DFT results

| Formula | Space group | measured | Functional | Formation energy [eV/atom] |
|---|---|---|---|---|
| Zr2NiAs2 | P6_3/mmc, #194 | - | r2SCAN | -1.1 |
| Sr3YBi3 | P213 | - | r²SCAN+rVV10 | -1.1 |
| Nb3W2S10 | P-3m1, #164 | - | r2SCAN | -1.0 |
| Ga2AlN3 | P3m1, #156 | - | r2SCAN | -1.0 |
| Ca2NiO4 | Pbam, #55 | - | r2SCAN | -2.2 |
| Ni4TaNb4Sb3O24 | P-1, #2 | - | r²SCAN+U | -2.3 |
| NaAl4W3Re4O27 | Pc, #7 | - | r2SCAN | -2.3 |
| MgCdTe2 | P-4m2, #115 | - | r²SCAN+rVV10 | -0.8 |
| TiNbC2 | R-3m, #166 | - | r2SCAN | -0.8 |
| Zn4In2As3I5 | Cmm2 | - | r²SCAN+rVV10 | -0.5 |
| Ba2BeTe3 | Pnma | - | r2SCAN | -1.5 |
| Mn5Sc2S8 | I-4m2, #119 | - | r2SCAN | -1.3 |
| AlIr5V6O24 | Imm2, #44 | - | HSE06 | -1.8 |
| Sc2NbC3 | Immm, #71 | - | r2SCAN | -0.6 |
| NiS | Pm-3m, #221 | NiS (α): formation enthalpy = -82 kJ/mol | r2SCAN | -0.4 |
| CsHf2Zr4As3Te6 | C2/m, #12 | - | r2SCAN | -1.2 |
| AuI | P4_2/ncm, #138 | formation enthalpy = 0 eV/atom (powder, 298.15 K, evaluated thermochemical table) | r2SCAN | -0.1 |
| CoNi7B8 | Cmm2, #35 | - | r2SCAN | -0.2 |
| Hf3V | Cmcm, #63 | - | r2SCAN | 0.1 |
| YTa3N6 | P2_1/m, #11 | - | r2SCAN | -1.4 |
| Bi2MnTiO6 | R3, #146 | - | r²SCAN+U | -2.1 |
| ScSe2 | Pnnm | - | r2SCAN | -1.6 |
| ZnCN2 | Cmc21 | - | r2SCAN | -0.1 |
| PbAlAsO6 | P312, #149 | - | r²SCAN+rVV10 | -1.9 |